[MACE-MPA-0 (machine-learned potential)] Pb6SeTe5(10-10) surface (space group P-3m1), 11.7 Å film: surface energy γ = 0.27 J/m²
[PBEsol] Ti5NbN6 (space group P-3m1): average DOS within approximately ±0.4 eV of the Fermi level = 0.416 states/eV per atom
[r²SCAN] NbO5V(010) surface (space group Cm), 3.7 Å film: theoretical minimum direct energy gap = 2.605 eV
[LDA] ordered Cd0.5Zn0.5Te(11-20) surface (space group P3m1), 4.4 Å film: theoretical minimum direct energy gap = 2.642 eV
[RPBE] nitratine (NNaO3): theoretical widest band gap in the vicinity of the Fermi level = 3.063 eV, theoretical HOMO-LUMO gap = 3.063 eV
[HSE06] rock-salt PbTe (space group Fm-3m): theoretical widest band gap in the vicinity of the Fermi level = 1.108 eV, theoretical HOMO-LUMO gap = 1.108 eV [measured: band gap = 0.29 eV (cubic, 300 K)]
[PBEsol] CHf2Si (space group Imm2), Sn atom occupying a Si lattice site (Sn(Si)), 25% Sn: average DOS within approximately ±0.4 eV of the Fermi level = 0.619 states/eV per atom
[PBE+D4] alpha-quartz O2Si(0001) surface, 5.5 Å film: theoretical minimum direct energy gap = 3.642 eV [measured: bulk O2Si (P42/mnm): optical gap = 8.75 eV (single crystal, 290 K, optical absorption threshold)]
[PBEsol] Ga3PAs2 (space group Imm2): E_f = -0.34 eV/atom
[PBEsol] C2Pb3Si, 2D form (remark: doubtful): E_vac − EF = 4.56 eV
[PET-OMat-S (machine-learned potential)] HfTiSi3Ge (space group Cm), Mg substituting for Ti (site 1 of 2), 1 in 4: substitution energy = 2.55 eV
[MACE-MPA-0+D3(BJ) (machine-learned potential)] ordered Ga0.5Al0.5As0.5P0.5 (space group Pm): mean atomic volume = 21.5 A^3/atom
[r²SCAN] Al2CuIr(110) surface (space group Cmme), 10.8 Å film: average DOS within approximately ±0.2 eV of the Fermi level = 0.289 states/eV per atom
[PBE] N8SiTi5 (space group I-4), neutral H interstitial (H(i)), 28-atom cell (remark: doubtful): net spin magnetic moment per cell = 0.338 Bohr magnetons, maximum site-projected spin moment = 0.048 Bohr magnetons
[PBE] ordered In0.6Al0.4As0.4P0.6 (space group Cm): electron effective mass = 0.07 m0
[PBEsol] ScIn2GaN4 (space group P3m1), neutral In vacancy (site 1 of 2), 32-atom cell: average outward relaxation of the first-neighbor shell around the defect = 0.151 Å, maximum change in position of a host atom = 0.231 Å